FeCo9 in Amm2, -3% uniaxial strain along [010]
functional: EAM (force field)
volume: 11 Å³ per atom

zinc hexafluorostannate in Pm
functional: PBE+D3(BJ)
volume: 13 Å³ per atom
expt.: ZnSnF6 (R-3): volume = 13.55 Å³/atom (diffraction)